Calculated properties

Cr2SiO4 (space group Fddd); r2SCAN+U; volume 11.0 Å³/atom; vs experimental value: volume = 10.89 Å³/atom (diffraction)
K (space group Im-3m); r2SCAN0; volume 77.0 Å³/atom; vs experimental value: volume = 75.62 Å³/atom (diffraction)